Simulation summary

Within HSE06, CsCeP2S6 in P21/c is found to have a calculated minimum direct energy gap of 3.86 eV.

Sr2CdWO6 in P21/c was studied in GW (G0W0 from r2SCAN), where its calculated minimum direct energy gap equals 5.26 eV, its Z factor at the valence band edge equals 0.76, its Z factor at the conduction band edge equals 0.80, its calculated E$_{g}$^SOC equals 5.04 eV and its calculated smallest same-k valence-to-conduction gap with SOC equals 5.12 eV.

ScPSe$_{3}$S in P-1 was studied in HSE06, where its calculated minimum direct energy gap equals 1.98 eV and its calculated E$_{g}$^SOC equals 1.88 eV.

Within HSE06, C$_{18}$H$_{15}$ClN$_{2}$O$_{2}$ in P-1 is found to have a calculated minimum direct energy gap of 4.08 eV and a calculated E$_{g}$^SOC of 4.06 eV.

Li2SrTa2O7 in Cmcm was studied in HSE06, where its calculated minimum direct energy gap equals 3.86 eV, its calculated E$_{g}$^SOC equals 3.85 eV and its calculated smallest same-k valence-to-conduction gap with SOC equals 3.85 eV. When it is measured, the optical gap is 3.9 eV (roughly, at an unstated temperature, by diffuse reflectance, on a powder).

Within r2SCAN+rVV10, SrGa$_{2}$Te$_{4}$ in I4/m is found to have a calculated minimum direct energy gap of 1.33 eV and a calculated E$_{g}$^SOC of 0.51 eV. In experiments on SrGa2Te4 (I4/mcm), the band gap is 0.93 eV (powder, 295 K, diffuse reflectance).

HfSeS in P2$_{1}$/m was studied in HSE06, where its calculated minimum direct energy gap equals 1.61 eV, its calculated E$_{g}$^SOC equals 1.31 eV and its calculated smallest same-k valence-to-conduction gap with SOC equals 1.49 eV.

Within r2SCAN+U+rVV10, GaCrF$_{3}$ in P-1 is found to have a calculated minimum direct energy gap of 1.68 eV.

Within HSE06, BaSiF in R-3m is found to have a calculated minimum direct energy gap of 0.51 eV, a calculated E$_{g}$^SOC of 0.39 eV and a calculated smallest same-k valence-to-conduction gap with SOC of 0.51 eV.

Within HSE06, Ga3AlN4 in Cm is found to have a calculated minimum direct energy gap of 3.73 eV and a calculated E$_{g}$^SOC of 3.73 eV. Experiment gives Al0.25Ga0.75N (alloy, amorphous) an optical gap of 4.1 eV (film, from transmission cutoff near 300 nm, UV-visible transmission). Experiment gives Ga3AlN4 (alloy, P63mc) a band gap of 3.95 eV (film, 106 nm, 300 K, spectroscopic ellipsometry).

C12H20Cl8N2Ni3O2 in P-1 was studied in HSE06, where its calculated minimum direct energy gap equals 4.16 eV.

BaAg$_{2}$ZrBr$_{8}$ in P-1 was studied in HSE06, where its calculated minimum direct energy gap equals 2.79 eV and its calculated E$_{g}$^SOC equals 2.70 eV.

ThIrSb in F-43m was studied in HSE06, where its calculated minimum direct energy gap equals 1.14 eV, its calculated E$_{g}$^SOC equals 1.00 eV and its calculated smallest same-k valence-to-conduction gap with SOC equals 1.00 eV.

Within HSE06, Tl$_{3}$AgF$_{6}$ in C2/m is found to have a calculated minimum direct energy gap of 3.51 eV, a calculated E$_{g}$^SOC of 3.47 eV and a calculated smallest same-k valence-to-conduction gap with SOC of 3.47 eV.

Within HSE06, TlTbW$_{2}$O$_{8}$ in C2/c (remark: 4f levels left out) is found to have a calculated minimum direct energy gap of 4.32 eV, a calculated E$_{g}$^SOC of 4.16 eV and a calculated smallest same-k valence-to-conduction gap with SOC of 4.26 eV.

Cu$_{2}$Br$_{3}$F in C2/m was studied in HSE06, where its calculated minimum direct energy gap equals 1.77 eV.

C$_{18}$H$_{20}$ in P2$_{1}$/c was studied in HSE06, where its calculated minimum direct energy gap equals 5.31 eV and its calculated E$_{g}$^SOC equals 5.29 eV.

Within HSE06, C10H18CaCl2N2O4 in P21/c is found to have a calculated minimum direct energy gap of 6.69 eV and a calculated E$_{g}$^SOC of 6.67 eV.

Within HSE06, Rb$_{2}$SmErS$_{4}$ in P2/m (remark: 4f levels left out) is found to have a calculated minimum direct energy gap of 3.15 eV.

Within HSE06, NdTm$_{3}$S$_{6}$ in P2$_{1}$/m (remark: 4f levels left out) is found to have a calculated minimum direct energy gap of 1.79 eV.

Within r2SCAN, yttrium fluoroselenide (YSeF) in P4/nmm is found to have a calculated minimum direct energy gap of 1.48 eV.

Ba$_{2}$Bi$_{2}$Si$_{4}$O$_{13}$ in C2/c was studied in HSE06, where its calculated minimum direct energy gap equals 5.33 eV, its calculated E$_{g}$^SOC equals 4.70 eV and its calculated smallest same-k valence-to-conduction gap with SOC equals 4.77 eV.

Within HSE06, K$_{2}$MgSiO$_{4}$ in Pca2$_{1}$ is found to have a calculated minimum direct energy gap of 5.88 eV and a calculated E$_{g}$^SOC of 5.88 eV.

Within HSE06, K$_{4}$OI$_{2}$ in I4/mmm is found to have a calculated minimum direct energy gap of 2.53 eV, a calculated E$_{g}$^SOC of 2.52 eV and a calculated smallest same-k valence-to-conduction gap with SOC of 2.52 eV.